CaB5O8(OH)·H2O (P21/c): calculated and measured properties

Volume. Experiment gives 9.61 Å³/atom (diffraction). Calculations give 9.41 Å³/atom with r2SCAN+rVV10.